Formula  Symmetry  System  Method  Remark  Lattice parameter b [angstrom]  expt.
monoclinic C10H12N2  Cc, #9  external pressure of 2 GPa  r²SCAN+D3(BJ)  doubtful  16.60  C10H12N2 (Cc): a = 5.113, b = 16.402, c = 10.171 Å (single crystal, 100 K, single-crystal X-ray diffraction, on the paper's own axes)